Computed values

CuAu-type NaBi, (110) face, 4.8-Å-thick slab by r2SCAN meta-GGA (remark: doubtful) => specific surface energy 0.2 J m⁻²
AlGaN2 in P3m1, (11-20) face, 9.4-Å-thick slab by DFT (PBE) (remark: doubtful: it includes the strain energy of another functional's geometry) => specific surface energy 2.0 J m⁻²
InGa4Sb5 in R3m, (11-20) surface, 6.6 Å film by DFT (PBEsol) => specific surface energy 0.5 J m⁻²
Sc2GaN3 in P-3m1, (10-10) face, 5.5-Å-thick slab by PW91 (remark: doubtful: it includes the strain energy of another functional's geometry) => specific surface energy 2.0 J m⁻²
calcium dichloride in Fm-3m, (110) face, 9.4-Å-thick slab by DFT (PBE) => ionisation energy 6.4 eV
CoNi3B2 in Fmm2 by PET-OMat-S (machine-learned potential) => VRH shear modulus G 101.0 GPa, E_Hill 268.0 GPa, isotropic Poisson ratio (VRH) 0.326, speed of sound (longitudinal, polycrystalline) 6.917 km/s, transverse wave speed c_T in a polycrystalline solid 3.515 km/s, Debye temperature from elastic wave velocities 570.6 K
rutile VO2 in P42/mnm, (100) surface, 9.1 Å film by DFT (PBE) (remark: doubtful: it includes the strain energy of another functional's geometry) => specific surface energy 0.6 J m⁻²
Li2PdIn in F-43m, (110) face, 8.9-Å-thick slab by LDA (VWN) => DOS near E_F (about ±0.2 eV) 0.480 states/eV per atom
Hf6Ta2TeSSe14, isolated sheet by DFT (PBE) (remark: doubtful) => DOS near E_F (about ±0.4 eV) 0.311 states/eV per atom
thallium gallium selenide in I4/mcm by SevenNet-l3i5 (machine-learned potential) => mean atomic volume 28 A^3/atom; vs lab value: volume 26.01 Å³/atom (diffraction)
Cu6Hg3As4S12 in R3, P substituting for S (site 4 of 4), 1 in 12 by r2SCAN meta-GGA (remark: doubtful: the moment doesn't fit the electron count, so bands are partly filled on this k-mesh) => total spin magnetic moment of the cell 0.614 μB, maximum local spin moment 0.083 μB
Ga2TeSe, sheet by DFT (PBE) (remark: doubtful) => ionisation energy 5.2 eV
PtNiGeSi in P4mm by DFT (PBEsol) => ΔH_f -0.4 eV per atom
MgHg3ZnTe5 in Imm2, (100) face, 4.5-Å-thick slab by r2SCAN meta-GGA (remark: doubtful: it includes the strain energy of another functional's geometry) => specific surface energy 0.2 J m⁻²
Bi2O2Te in I4/mmm, (101) surface, 7.6 Å film by DFT (PBE) => specific surface energy 0.4 J m⁻²
zinc blende gallium monoarsenide in F-43m, neutral arsenic antisite on the gallium site, periodic cell with 32 atoms by DFT (PBEsol) => calculated highest occupied to lowest unoccupied eigenvalue gap 0.157 eV